| Formula | Symmetry | Case | Theory | Remark | Result | experimental value |
|---|---|---|---|---|---|---|
| ordered In₁.₅Ga₀.₅O₃ | R3, #146 | - | GGA-PBEsol | - | a-axis length 5.392 angstrom; unit-cell edge length c 14.23 angstrom; density 7.092 g/cc; mean nearest-neighbour (NN) spacing 2.050 angstrom; shortest bond length from O to its first coordination sphere 1.973 angstrom; distance from oxygen to the furthest atom in its first coordination sphere 2.277 angstrom | - |
| ordered KCl₀.₇₅Br₀.₂₅ | R3̄m, #166 | +1% (0001) biaxial strain | GGA-PBEsol | - | a-axis length 4.511 angstrom; unit-cell edge length c 43.36 angstrom; density 2.234 g/cc; mean nearest-neighbour (NN) spacing 3.157 angstrom; shortest bond length from K to its first coordination sphere 3.144 angstrom; distance from potassium to the furthest atom in its first coordination sphere 3.248 angstrom | - |
| ordered MnGa₀.₅Al₀.₅Sn | P4mm, #99 | FM ordering | GGA-PBE | - | a-axis length 4.129 angstrom; unit-cell edge length c 6.234 angstrom; density 6.935 g/cc; mean nearest-neighbour (NN) spacing 2.654 angstrom | - |
| Hf₃SSe₃Te₂ | - | sheet | r²SCAN | - | a-axis length 3.825 angstrom; b 19.85 angstrom; mean nearest-neighbour (NN) spacing 2.670 angstrom; thickness excluding van der Waals radii 3.353 angstrom | - |
| W2MoReS8 | P-6m2 | at 1.5 GPa | r2SCAN+D3(BJ) | - | a-axis length 3.163 angstrom; unit-cell edge length c 24.08 angstrom; density 7.214 g/cc; mean nearest-neighbour (NN) spacing 2.396 angstrom; shortest bond length from W to its first coordination sphere 2.402 angstrom; distance from tungsten to the furthest atom in its first coordination sphere 2.403 angstrom | - |
| CuPbF₆ | P1̄, #2 | - | GGA-PBEsol | - | a-axis length 5.366 angstrom; b 5.373 angstrom; unit-cell edge length c 5.608 angstrom; density 5.415 g/cc; mean nearest-neighbour (NN) spacing 1.973 angstrom; shortest bond length from F to its first coordination sphere 1.940 angstrom | - |
| Fe₄MnC₂As | I4/mcm, #140 | - | GGA-PBE | - | a-axis length 5.580 angstrom; unit-cell edge length c 10.15 angstrom | - |
| RuAl5Cu | P-6m2 | - | GGA-PBE | doubtful: the k-mesh, or the interpolation on it, may be too coarse | a-axis length 2.881 angstrom; unit-cell edge length c 29.63 angstrom; density 4.671 g/cc; mean nearest-neighbour (NN) spacing 2.635 angstrom | - |
| ordered Hf₀.₅Ti₀.₅O₂ | P2/c, #13 | - | GGA-PBE | - | a-axis length 4.772 angstrom; b 5.617 angstrom; unit-cell edge length c 5.080 angstrom; density 7.087 g/cc; mean nearest-neighbour (NN) spacing 1.944 angstrom; β (conventional cell) 92.28 ° | Hf0.5Ti0.5O2 (Pbcn): density = 7.21 g/cm³ |
| ordered NiGe₀.₁₂₅Si₀.₈₇₅ | Cm, #8 | -0.8% (001) biaxial strain | r²SCAN | - | a-axis length 11.11 angstrom; b 6.611 angstrom; unit-cell edge length c 5.210 angstrom; density 6.409 g/cc; mean nearest-neighbour (NN) spacing 2.269 angstrom; shortest bond length from Ge to its first coordination sphere 2.315 angstrom | - |
| Pd₃Cd₃Sb₂ | Pm, #6 | - | GGA-PBEsol | - | a-axis length 5.423 angstrom; b 4.473 angstrom; unit-cell edge length c 6.591 angstrom; density 9.726 g/cc; mean nearest-neighbour (NN) spacing 2.740 angstrom; β (conventional cell) 106.0 ° | - |
| Cd₂ZnSeTe₂ | P3m1, #156 | +0.75% (0001) biaxial strain | GGA-PBEsol | - | a-axis length 4.426 angstrom; unit-cell edge length c 10.73 angstrom; density 5.693 g/cc; mean nearest-neighbour (NN) spacing 2.645 angstrom; shortest bond length from Zn to its first coordination sphere 2.627 angstrom; distance from zinc to the furthest atom in its first coordination sphere 2.676 angstrom | - |
| Cd7Si | P4/mmm | - | GGA-PBEsol | doubtful: the k-mesh, or the interpolation on it, may be too coarse | a-axis length 4.325 angstrom; unit-cell edge length c 8.758 angstrom; mean nearest-neighbour (NN) spacing 3.054 angstrom; shortest bond length from Si to its first coordination sphere 3.053 angstrom; distance from silicon to the furthest atom in its first coordination sphere 3.058 angstrom | - |
| Ti₃V₂Si₃ | P6₃/mcm, #193 | - | GGA-PBEsol | - | a-axis length 7.273 angstrom; unit-cell edge length c 4.891 angstrom; density 4.888 g/cc; mean nearest-neighbour (NN) spacing 2.515 angstrom; shortest bond length from V to its first coordination sphere 2.445 angstrom; distance from vanadium to the furthest atom in its first coordination sphere 2.537 angstrom | - |
| HfTi₂VO₈ | P4̄m2, #115 | +1.2% (001) biaxial strain | GGA-PBEsol | - | a-axis length 3.856 angstrom; unit-cell edge length c 9.539 angstrom; density 5.305 g/cc; mean nearest-neighbour (NN) spacing 1.952 angstrom; shortest bond length from V to its first coordination sphere 1.905 angstrom; distance from vanadium to the furthest atom in its first coordination sphere 1.947 angstrom | - |
| PtPdGeSi | P21/m | +0.5% biaxial strain in the (001) plane | GGA-PBE | - | a-axis length 5.772 angstrom; b 3.631 angstrom; unit-cell edge length c 6.138 angstrom; density 10.38 g/cc; mean nearest-neighbour (NN) spacing 2.470 angstrom; shortest bond length from Ge to its first coordination sphere 2.551 angstrom | - |
| SbTaS₂Se₂ | P6̄m2, #187 | uniaxial strain ε = +1% along [112̄0] | PBE+D3(BJ) | - | a-axis length 3.489 angstrom; unit-cell edge length c 12.39 angstrom; density 6.628 g/cc; mean nearest-neighbour (NN) spacing 2.627 angstrom; shortest bond length from S to its first coordination sphere 2.647 angstrom; distance from sulfur to the furthest atom in its first coordination sphere 2.657 angstrom | - |
| Sb₂SeTe₂ | R3m, #160 | - | PBE+D3(BJ) | - | a-axis length 4.194 angstrom; unit-cell edge length c 29.10 angstrom; density 6.494 g/cc; mean nearest-neighbour (NN) spacing 2.954 angstrom | - |
| Tm₆CoSi₂S₁₄ | P3, #143 | - | GGA-PBE | - | a-axis length 9.544 angstrom; unit-cell edge length c 5.860 angstrom | - |
| chalcopyrite CuGaSe₂ | - | -0.8% (001) biaxial strain | GGA-PBEsol | - | a-axis length 5.530 angstrom; unit-cell edge length c 11.19 angstrom; density 5.653 g/cc; mean nearest-neighbour (NN) spacing 2.391 angstrom; shortest bond length from Ga to its first coordination sphere 2.430 angstrom; distance from gallium to the furthest atom in its first coordination sphere 2.430 angstrom | unstrained CuGaSe2 (chalcopyrite, I-42d): a = 5.613, c = 11.022 Å (powder XRD), density = 5.56 g/cm³ |
| Pt2Se3Te | P-3m1 | -2% biaxial strain in the (0001) plane | r2SCAN+D3(BJ) | - | a-axis length 3.746 angstrom; unit-cell edge length c 21.72 angstrom; density 9.493 g/cc; mean nearest-neighbour (NN) spacing 2.550 angstrom; shortest bond length from Pt to its first coordination sphere 2.518 angstrom; distance from platinum to the furthest atom in its first coordination sphere 2.646 angstrom | - |
| Rb2KMnF5 | P4/mbm | - | PBE+U | - | a-axis length 7.403 angstrom; unit-cell edge length c 6.792 angstrom | - |
| YHf₂Zr | Pmm2, #25 | uniaxial strain ε = +2.4% along [001] | GGA-PBEsol | - | a-axis length 3.231 angstrom; b 5.098 angstrom; unit-cell edge length c 5.802 angstrom; density 9.334 g/cc; mean nearest-neighbour (NN) spacing 3.145 angstrom; shortest bond length from Hf to its first coordination sphere 3.105 angstrom | - |
| Na3As-type Li₃P | - | - | GGA-PBEsol | - | a-axis length 4.229 angstrom; unit-cell edge length c 7.557 angstrom; density 1.470 g/cc; mean nearest-neighbour (NN) spacing 2.475 angstrom; shortest bond length from P to its first coordination sphere 2.442 angstrom; distance from phosphorus to the furthest atom in its first coordination sphere 2.745 angstrom | a = 4.273, c = 7.595 Å (Na3As type), density = 1.43 g/cm³ (Na3As type, 298 K) |
| SnMoSe₄ | P3̄m1, #164 | - | rev-vdW-DF2 | - | a-axis length 3.632 angstrom; unit-cell edge length c 12.13 angstrom; density 6.355 g/cc; mean nearest-neighbour (NN) spacing 2.644 angstrom | - |
| LiZrPt2 | Fm-3m | at 4 GPa | GGA-PBEsol | - | a-axis length 6.292 angstrom; density 13.02 g/cc; mean nearest-neighbour (NN) spacing 2.724 angstrom; shortest bond length from Zr to its first coordination sphere 2.724 angstrom; distance from zirconium to the furthest atom in its first coordination sphere 2.724 angstrom; volumetric strain -2.413 % | - |
| Ga₄N₂PAs | I4̄2m, #121 | +1% (110) biaxial strain | r²SCAN | - | a-axis length 5.061 angstrom; unit-cell edge length c 10.13 angstrom; density 5.285 g/cc; mean nearest-neighbour (NN) spacing 2.131 angstrom; shortest bond length from N to its first coordination sphere 2.058 angstrom; distance from nitrogen to the furthest atom in its first coordination sphere 2.076 angstrom | - |
| ordered W₀.₅Mo₀.₅Se₁.₅Te₀.₅ | P3m1, #156 | - | rev-vdW-DF2 | - | a-axis length 3.358 angstrom; unit-cell edge length c 13.33 angstrom; density 8.215 g/cc; mean nearest-neighbour (NN) spacing 2.578 angstrom | - |
| ordered W₀.₂₅Mo₀.₇₅S₂ | Cm, #8 | uniaxial strain ε = -1% along [010] | PBE+D3(BJ) | - | a-axis length 12.16 angstrom; b 3.122 angstrom; unit-cell edge length c 10.95 angstrom; density 5.886 g/cc; mean nearest-neighbour (NN) spacing 2.396 angstrom; shortest bond length from W to its first coordination sphere 2.399 angstrom | - |
| LiCo₂O₄ | P2/m, #10 | - | GGA-PBE | - | a-axis length 4.864 angstrom; b 2.830 angstrom; unit-cell edge length c 5.139 angstrom; density 4.705 g/cc; mean nearest-neighbour (NN) spacing 1.924 angstrom; β (conventional cell) 109.6 ° | a = 4.866, b = 2.81, c = 5.058 Å (X-ray powder diffraction, on the paper's own axes) |
| ordered Al₀.₂₅Ga₀.₇₅Te₀.₃₇₅Se₀.₃₇₅S₀.₂₅ | Pm, #6 | under an applied pressure of 6 GPa | r2SCAN+D3(BJ) | - | a-axis length 6.427 angstrom; b 3.728 angstrom; unit-cell edge length c 15.21 angstrom; density 5.267 g/cc; mean nearest-neighbour (NN) spacing 2.401 angstrom; shortest bond length from Se to its first coordination sphere 2.412 angstrom | - |
| In₅AlN₆ | Cm, #8 | under an applied pressure of 5 GPa | GGA-PBEsol | - | a-axis length 12.61 angstrom; b 3.417 angstrom; unit-cell edge length c 8.129 angstrom; density 6.721 g/cc; mean nearest-neighbour (NN) spacing 2.042 angstrom; shortest bond length from N to its first coordination sphere 1.879 angstrom | - |